[DFT (LDA)] TaVGe (space group I4/mmm): volume = 14.7 Å3/atom
[hybrid DFT (HSE06)] Cr2AlTiN4 (space group #25), under 4.5 GPa pressure: magnetic moment per atom = 0.63 μ_B/atom
[DFT (PBEsol)] Ni3CrS4 (space group #215): volume = 16.8 Å3/atom
[PBEsol+DMFT] Pd5Pt2Fe7 (space group #123): maximum long-time d-shell magnetic moment in the paramagnetic phase = 2.760 μB, instantaneous d-shell moment (maximum over sites) = 2.917 μB
[SOGGA] W3Mo5Nb (space group #44): density of states N(E) averaged over approximately E_F ± 0.2 eV = 0.463 states/eV per atom
[HSE06+D3(BJ)] POFCl2 (space group #14): calculated direct gap E_g,dir = 7.090 eV
[hybrid DFT (HSE06)] ZrSc2As3 (space group #139) (remark: doubtful: it includes the strain energy of another functional's geometry): ΔE_f = -1.52 eV/atom
[DFT (PBEsol)] Ga4Nb3Ti (space group #25): density of states N(E) averaged over approximately E_F ± 0.2 eV = 0.403 states/eV per atom
[rev-vdW-DF2] ordered Hf0.75Ti0.25O2 (space group #221): Hill shear modulus = 94.63 GPa, Young's modulus E in the Hill approximation = 253.0 GPa, Poisson's ratio (Voigt–Reuss–Hill average) = 0.337
[hybrid DFT (HSE06)] Ga2BaB2O7 (space group #63): ΔE_f = -2.50 eV/atom
[DFT (PBEsol)] SrCaTi4O10 (space group P1), -1% biaxial strain in the (100) plane (remark: doubtful): hole effective mass (harmonic mean over directions) = 3.189 m0
[DFT (PBEsol)] Sc2MgSiS6 (space group #148): elastic Debye temperature θ_D = 416.9 K
[RPA@r2SCAN] VAu2 (space group C2/m): ΔE_f = -0.04 eV/atom
[WC] ordered Hg0.4Zn0.6Te (space group #160): volume = 31.3 Å3/atom
[PET-OMat-S (machine-learned potential)] IrRuO4 (space group #65), +2% uniaxial deformation along [010]: volume = 10.9 Å3/atom
[HSE06+D3(BJ)] Bi2OSe2 (space group #129), under 2 GPa pressure: calculated direct gap E_g,dir = 1.121 eV
[optB88-vdW] MoNbB2 (space group #38), lattice parameters set to CrMoB2 values: density of states N(E) averaged over approximately E_F ± 0.2 eV = 0.338 states/eV per atom, mean Fermi velocity ⟨v_F⟩ = 6.252 10⁵ m/s
[WC] CrAu3 (space group P63/mmc), spins parallel: density of states N(E) averaged over approximately E_F ± 0.4 eV = 0.641 states/eV per atom, spin polarization near the Fermi level = 32.44 %, largest local magnetic moment (spin contribution) = 3.654 μB
[hybrid DFT (HSE06)] Rh2NpGe2 (space group #139), +4.5% uniaxial deformation along [001]: density of states N(E) averaged over approximately E_F ± 0.2 eV = 0.348 states/eV per atom, spin polarization near the Fermi level = 2.76 %, largest local magnetic moment (spin contribution) = 3.811 μB
[hybrid DFT (HSE06)] Au7Cu2 (space group C2/m): calculated energy gap = 0.00 eV
[RS-DDH] MnC18N5H16O4 (space group #2), +3% uniaxial deformation along [001]: largest local magnetic moment (spin contribution) = 3.451 μB
[BLYP] Zn3Mg4O7 (space group #160), (11-20) biaxial strain, ε = -3%: calculated energy gap = 2.81 eV
[r2SCAN0] Mg6SeS2Te3 (space group P31m), +0.5% biaxial strain in the (0001) plane: calculated direct gap E_g,dir = 3.481 eV
[r2SCAN+SOC] CsCl-type FeRh: magnetic moment per atom = 2.20 μ_B/atom; vs observed: saturation moment per atom = 1.85 μB (CsCl-type, polycrystal, 52.0 at.% Rh; high-temperature ferromagnetic phase, extrapolated to 0 K, magnetization)
[SCAN] CdIn2GeBi4 (space group #121) (remark: doubtful: it includes the strain energy of another functional's geometry): ΔE_f = 0.03 eV/atom
[PET-OMat-S (machine-learned potential)] ScNa2SbS4 (space group #10): volume = 21.9 Å3/atom
[DFT (r2SCAN)] BiScBa2N6 (space group #123), +2.4% strain along the [110] axis, no transverse cell relaxation: mean nearest-neighbour distance = 2.340 Å, minimum distance from Sc to its nearest neighbors = 2.127 Å, d_max from Sc to its first coordination shell = 2.196 Å
[LAK] MgCd2Se3 (space group #71) (remark: doubtful: it includes the strain energy of another functional's geometry): ΔE_f = -0.85 eV/atom
[MACE-MPA-0 (machine-learned potential)] PtNb (space group #221): volume = 17.4 Å3/atom
[rev-vdW-DF2] AgH4WNSe4 (space group #82): calculated energy gap = 1.11 eV
[MEAM (force field)] TiNi (space group #147), (0001) biaxial strain, ε = +1% (remark: doubtful): volume = 13.7 Å3/atom; vs observed: unstrained TiNi (P-3): volume = 13.66 Å³/atom (diffraction)
[DFT (r2SCAN)] CoNi2Sn (space group P4/mmm): magnetic moment per atom = 0.32 μ_B/atom